Computed values

| formula | symmetry | case | experiment | functional | remark | result |
|---|---|---|---|---|---|---|
| Fe3Co2Ni | P4/mmm | - | - | SCAN | - | electronic density of states near the Fermi level (within about 0.2 eV) 0.850 states/eV per atom; near-EF spin polarization -66.67 %; maximum site-projected spin moment 3.043 μ_B |
| Ni2Hf2GeSi3 | Pm, #6 | ε_[100] = -1%, uniaxial | - | GGA-PBE | - | electronic density of states near the Fermi level (within about 0.2 eV) 0.429 states/eV per atom; ΔE vs. the undeformed cell 0.646 meV/atom; uniaxial tensile stress (negative in compression) -1.510 GPa |
| Ru2PtNi | P4mm | -1.2% biaxial strain in the (001) plane | - | GGA-PBEsol | - | electronic density of states near the Fermi level (within about 0.2 eV) 1.192 states/eV per atom; mean magnitude of the group velocity on the Fermi surface 3.796 10⁵ m/s; ΔE vs. the undeformed cell 5.926 meV/atom; mean in-plane stress (negative in compression) -6.170 GPa |
| InNa3 | Fm-3m, #225 | lattice parameters set to Na3Hg values | - | LDA+SOC | - | electronic density of states near the Fermi level (within about 0.2 eV) 0.561 states/eV per atom; mean magnitude of the group velocity on the Fermi surface 6.303 10⁵ m/s |
| Sn2InCuAg4 | Pm, #6 | (010) in-plane biaxial strain of -3%, no out-of-plane cell relaxation | - | TPSS | - | electronic density of states near the Fermi level (within about 0.2 eV) 0.292 states/eV per atom |
| MoMnN2 | P-6m2, #187 | lattice parameters set to WMoN2 values | - | PW91 | - | electronic density of states near the Fermi level (within about 0.2 eV) 0.829 states/eV per atom; mean magnitude of the group velocity on the Fermi surface 1.654 10⁵ m/s; near-EF spin polarization 12.65 %; maximum site-projected spin moment 3.658 μ_B |
| Nb2W3 | Fmmm | +3% biaxial strain in the (001) plane | - | r2SCAN meta-GGA | - | electronic density of states near the Fermi level (within about 0.2 eV) 0.537 states/eV per atom |
| ZrTi2WN4 | P2/m, #10 | - | - | SCAN | - | electronic density of states near the Fermi level (within about 0.2 eV) 0.395 states/eV per atom |
| VSnSe4 | P2/m | on the lattice of VSnS4 | - | DFT-LDA | - | electronic density of states near the Fermi level (within about 0.2 eV) 0.541 states/eV per atom; near-EF spin polarization 9.71 %; maximum site-projected spin moment 0.212 μ_B |
| IrSTe | Cm | - | - | r2SCAN meta-GGA | - | electronic density of states near the Fermi level (within about 0.2 eV) 0.239 states/eV per atom |
| HgSnS2 | R-3m, #166 | - | - | DFT-LDA | - | electronic density of states near the Fermi level (within about 0.2 eV) 0.267 states/eV per atom; mean magnitude of the group velocity on the Fermi surface 5.699 10⁵ m/s; Voigt–Reuss–Hill shear modulus 13.72 GPa; Hill Young's modulus EH 38.87 GPa; stiffness matrix element C11 102.3 GPa; stiffness matrix element C12 68.04 GPa |
| half-Heusler MnPtSn | F-43m | - | ordered moment = 3.52 μB (cubic half-Heusler, for Mn, 2 K, powder neutron diffraction) | GGA-PBE | - | electronic density of states near the Fermi level (within about 0.2 eV) 0.605 states/eV per atom; mean magnitude of the group velocity on the Fermi surface 5.216 10⁵ m/s; near-EF spin polarization -18.60 %; maximum site-projected spin moment 3.554 μ_B |
| YPt2AlP | P4/nmm | - | - | GGA-PBEsol | - | electronic density of states near the Fermi level (within about 0.2 eV) 0.665 states/eV per atom |
| Ta2HfVGe2 | Amm2, #38 | at a pressure of 6 GPa | - | DFT-LDA | - | electronic density of states near the Fermi level (within about 0.2 eV) 0.670 states/eV per atom |
| NiCu3 | Cmmm | +2.4% biaxial strain in the (100) plane, other dimensions held | - | r2SCAN meta-GGA | - | electronic density of states near the Fermi level (within about 0.2 eV) 0.481 states/eV per atom; mean magnitude of the group velocity on the Fermi surface 5.194 10⁵ m/s |
| NbMoS4 | - | sheet, +0.75% uniaxial strain in its plane, at right angles to a shortest lattice vector | - | GFN1-xTB (tight binding) | - | electronic density of states near the Fermi level (within about 0.2 eV) 0.835 states/eV per atom; ΔE vs. the undeformed cell 0.420 meV/atom; σ2D (uniaxial, tensile positive) 0.494 N/m |
| AlCuCs2Cl6 | P4/mmm, #123 | - | - | revPBE | - | electronic density of states near the Fermi level (within about 0.2 eV) 0.096 states/eV per atom |
| Be2Ta | Fd-3m | at 12 GPa | - | r2SCAN+SOC | - | electronic density of states near the Fermi level (within about 0.2 eV) 0.532 states/eV per atom |
| BiSbTe3 | R3m, #160 | at a pressure of 4 GPa | - | GGA-PBEsol | doubtful: the k-mesh, or the interpolation on it, may be too coarse | electronic density of states near the Fermi level (within about 0.2 eV) 0.391 states/eV per atom |
| SnSi2 | I4/mmm, #139 | - | - | DFT-LDA | - | electronic density of states near the Fermi level (within about 0.2 eV) 0.454 states/eV per atom; mean magnitude of the group velocity on the Fermi surface 12.46 10⁵ m/s; ΔE relative to I41/amd 112.0 meV/atom |
| NbTiGe2Si2 | C2, #5 | - | - | optB88-vdW | - | electronic density of states near the Fermi level (within about 0.2 eV) 0.347 states/eV per atom |
| barium silicide | P6/mmm, #191 | - | - | GGA-PBEsol | - | electronic density of states near the Fermi level (within about 0.2 eV) 0.573 states/eV per atom; mean magnitude of the group velocity on the Fermi surface 5.516 10⁵ m/s |
| Al2In | Immm, #71 | - | - | GGA-PBE | doubtful: the k-mesh, or the interpolation on it, may be too coarse | electronic density of states near the Fermi level (within about 0.2 eV) 0.456 states/eV per atom; mean magnitude of the group velocity on the Fermi surface 12.78 10⁵ m/s |
| ZrReSe4 | P-6m2 | - | - | PBE+D3(BJ) | - | electronic density of states near the Fermi level (within about 0.2 eV) 0.612 states/eV per atom |